Calculated properties

NpTl2Cl4F2 (space group C2/m) was studied in r2SCAN+rVV10, where its cell volume per atom equals 25.1 Å³ per atom.
KTl2Cl4 (space group C2/m) was studied in r2SCAN+rVV10, where its cell volume per atom equals 32.0 Å³ per atom.
PdBi2F8 (space group C2/m) was studied in r2SCAN+rVV10, where its cell volume per atom equals 12.9 Å³ per atom.
In the lab, TlPF6 (Pa-3) shows a volume of 15.64 Å³/atom (diffraction). TlPF6 (thallous hexafluorophosphate) (space group R-3) was studied in r2SCAN meta-GGA, where its cell volume per atom equals 14.4 Å³ per atom.
Rh5NiMn2B2 (space group P4/mbm) was studied in r2SCAN meta-GGA, where its cell volume per atom equals 12.3 Å³ per atom.
VTiRbS4 (space group Cm) was studied in r2SCAN meta-GGA, where its cell volume per atom equals 23.8 Å³ per atom.
Within r2SCAN meta-GGA, ZnGa5 (space group P4/mmm) is found to have a cell volume per atom of 17.2 Å³ per atom.
Within r2SCAN+rVV10, BiIn2CoLa (space group P4/mmm) is found to have a cell volume per atom of 25.2 Å³ per atom.
PuCe6O12 (space group R-3) was studied in r2SCAN+U, where its cell volume per atom equals 15.6 Å³ per atom.
Al2Eu3Ge4 (space group C2/m) was studied in r2SCAN meta-GGA, where its cell volume per atom equals 22.9 Å³ per atom.
RbNpO4 (space group P21/c) was studied in r2SCAN meta-GGA, where its cell volume per atom equals 17.4 Å³ per atom.
Within r2SCAN+rVV10, C4H7NO6 (space group P21/c) is found to have a cell volume per atom of 8.5 Å³ per atom.